At the rev-vdW-DF2 level, trigonal CoCl₂ (cobalt(II) chloride) [P3̄m1] shows a mass density of 3.631 g/cm^3, a mean nearest-neighbour distance of 2.413 Å, a lattice constant a of 3.475 Å, a lattice constant c of 5.676 Å and a mean Cl-site bond distance (CN = 3) of 2.413 Å. Experimentally, CoCl2 (R-3m) has a density of 3.367 g/cm³ (298 K). According to EAM (force field), PdNi7 [C2/m] has a lowest optical phonon frequency at Γ (imaginary shown as negative) of 116.7 1/cm. According to DFT-PBEsol, monoclinic HfZr₄TiN₆ [Pm] has a density of states within about 0.4 eV of the Fermi energy of 0.343 states/eV per atom. According to GFN1-xTB (tight binding), c-boron arsenide has an atomic volume of 13.1 A^3/atom. When BAs (F-43m) is measured, the volume is 13.63 Å³/atom (diffraction). At the DFT-PBE level, tetragonal LuCo₂SnGe [I4mm] shows a density of states within about 0.2 eV of the Fermi energy of 0.581 states/eV per atom. According to DFT-PBE, monoclinic Pt₃PdGeSi₃ [Pm] (-3% biaxial strain parallel to (010)) has a calculated bandgap energy of 0.00 eV. According to DFT (LDA), trigonal PbSi₅C₆ [P3m1] (-1.2% biaxial strain parallel to (0001)) (remark: doubtful: the gap is so narrow that the bands may be crossed or inverted) has a calculated bandgap energy of 0.02 eV. According to DFT-PBE, GeZrO3 [I4/m] (at 0.5 GPa) has a lattice constant a of 13.05 Å, a lattice constant c of 3.903 Å, a mass density of 4.236 g/cm^3 and a mean nearest-neighbour distance of 1.929 Å. According to PET-MAD-S 1.6 (machine-learned potential), Zn2SSe [Pmn21] has an atomic volume of 21.1 A^3/atom. At the DFT-PBEsol level, rhombohedral In₄GaP₃As₂ [R3m] (-1.2% biaxial strain parallel to (0001)) shows a lattice constant a of 4.105 Å, a lattice constant c of 51.40 Å, a mass density of 5.125 g/cm^3, a mean nearest-neighbour distance of 2.511 Å, a distance from arsenic to the closest atom in its first coordination shell of 2.445 Å and a d_max from As to its first coordination shell of 2.620 Å. At the DFT-PBEsol level, orthorhombic ZrTiO₄ (zirconium titanate) [Pmn2₁] (-2% biaxial strain parallel to (001)) shows a d_max from O to its first coordination shell of 2.124 Å and a strain perpendicular to the (001) plane of 2.408 %. At the PBE+D3 level, orthorhombic AlOCl (aluminium oxychloride) [Pmmn] (-2% [100] uniaxial strain) shows a calculated bandgap energy of 5.88 eV. At the PET-OMat-S (machine-learned potential) level, Cu3Au-type PdAu₃ shows a Voigt–Reuss–Hill shear modulus of 22.94 GPa, a modulus of elasticity (Hill average) of 65.33 GPa, a C11 of 159.8 GPa, a C12 of 134.9 GPa, a C44 of 34.57 GPa and a νH of 0.424. At the DFT-PBEsol level, monoclinic AlInN₂ [C2/m] shows an atomic volume of 10.6 A^3/atom. At the PBE+U level, monoclinic Co₄Pb₂O₉F₂ [C2/m] shows a formation energy of -1.30 eV atom⁻¹. According to DFT-PBE, tetragonal Al₂PSb [P4̄m2] (+2.4% [100] uniaxial strain) has an E(ε) − E(0) of 4.087 meV/atom and a uniaxial stress (+ tensile, − compressive) of 2.206 GPa. According to DFT-PBE, monoclinic BaSrTi₂O₆ (BST50) [Pm] (-1.2% biaxial strain parallel to (001)) has an E(ε) − E(0) of 1.818 meV/atom and an average in-plane stress (σxx + σyy)/2 (tensile > 0) of -1.844 GPa. According to HSE03, monoclinic Sc₃GaN₄ [C2/m] has a calculated bandgap energy of 1.44 eV. At the PET-OMAD-S (machine-learned potential) level, monoclinic Ni₅Ge₃ [C2/c] (uniaxial [001] strain of +2%, laterally clamped) shows an E(ε) − E(0) of 3.360 meV/atom and a uniaxial stress (+ tensile, − compressive) of 4.460 GPa. At the DFT-PBE level, AgIn [P4mm] (started as Cmm2) shows an energy per atom referenced to the P4mm structure of 0.00 meV/atom. At the PET-MAD-S 1.6+D3(BJ) (machine-learned potential) level, trigonal Ga₄TeSe₃ [P3m1] (-2% biaxial strain parallel to (0001)) shows a lowest optical phonon frequency at Γ (imaginary shown as negative) of 18.15 1/cm. At the DFT-HSE06 level, an isolated sheet of CuCl (cuprous chloride) shows a calculated Eg^dir of 3.312 eV. At the DFT (LDA) level, WMoSi4 [C2/m] shows a density of states within about 0.2 eV of the Fermi energy of 0.085 states/eV per atom. At the DFT-PBEsol level, cubic Sr₂TiZrO₆ [Fm3̄m] shows an atomic volume of 12.9 A^3/atom.